| Crystal | Space group | Case | Method | Remark | net magnetic moment μ [Bohr magnetons per atom] | measured |
|---|---|---|---|---|---|---|
| Mn3GaN | P4/mmm | -1.5% biaxial strain in the (001) plane | DFT-PBEsol | not the ground state | 0.00 | - |
| kalininite (zinc thiochromite) | - | under biaxial strain of -0.8% in the (001) plane | DFT-PBE | - | 0.86 | unstrained ZnCr2S4 (Fd-3m): saturation moment per atom 0.8571 μB (single crystal, in a saturating field, 1.5 K, pulsed-field magnetisation) |
| Ni2ZnPb | Fm-3m | on the lattice of Ni2ZnGe | revPBE | - | 0.00 | - |
| MnSnTa2O8 | C2/m | +0.8% biaxial strain in the (100) plane | DFT-PBEsol | - | 0.42 | - |
| MoPF | No. 187 | - | DFT (LDA) | - | 0.10 | - |
| antiperovskite Cr<sub>3</sub>PtN | - | under biaxial strain of +3.6% in the (111) plane | DFT-PBEsol | - | 0.31 | - |
| CsMnW<sub>2</sub>O<sub>8</sub> | No. 2 | - | DFT-r2SCAN | - | 0.00 | - |
| BaVSb2 | I4/mmm | - | DFT (LDA) | - | 0.00 | - |
| EuIn<sub>2</sub>As<sub>2</sub> | No. 194 | +2% [1-100] uniaxial strain | PBE+D3(BJ)+U | - | 1.40 | unstrained EuIn2As2 (P63/mmc): saturation moment per atom 1.38 μB (single crystal, in a saturating field, 2 K, magnetization isotherm) |
| Bi<sub>2</sub>RuFeO<sub>6</sub> | No. 146 | biaxially strained by +2% in the (0001) plane, cell otherwise fixed | DFT-PBEsol | - | 0.38 | - |
| molybdenum(IV) telluride | No. 205 | - | LDA (VWN) | - | 0.61 | - |
| TiTaO4 | Pmn21 | +1% biaxial strain in the (100) plane | LAK | - | 0.07 | - |